cotunnite-type EuCl2: theory against experiment

### Curie-Weiss temperature
| source | value | notes |
|---|---|---|
| lab | 0 K | orthorhombic |
| lab | -1 K | - |
| r2SCAN+U | 6.3 K | calculated |

### Formation energy
| source | value | notes |
|---|---|---|
| lab | -195.8 kcal/mol, or -2.83 eV/atom | formation enthalpy, 298 K, solution calorimetry |
| lab | -824 kJ/mol, or -2.85 eV/atom | formation enthalpy, 298 K |
| DFT (r2SCAN) | -2.751 eV/atom | calculated |
| r2SCAN+rVV10 | -2.838 eV/atom | calculated |
| DFT-PBE | -2.41 eV/atom | calculated |

### Density
| source | value | notes |
|---|---|---|
| lab | 4.9 g/cm³ | PbCl2 type, 298 K, X-ray diffraction |
| lab | 4.86 g/cm³ | orthorhombic |
| lab | 4.88 g/cm³ | - |
| lab | 4.89 g/cm³ | - |
| DFT-PBEsol | 5.174 g/cm³ | calculated |
| DFT (r2SCAN) | 4.9 g/cm³ | calculated |
| DFT-PBE | 4.73 g/cm³ | calculated |
| r2SCAN+rVV10 | 5.03 g/cm³ | calculated |

### Curie temperature
| source | value | notes |
|---|---|---|
| lab | 1.64 K | - |
| r2SCAN+U | 5 K | calculated |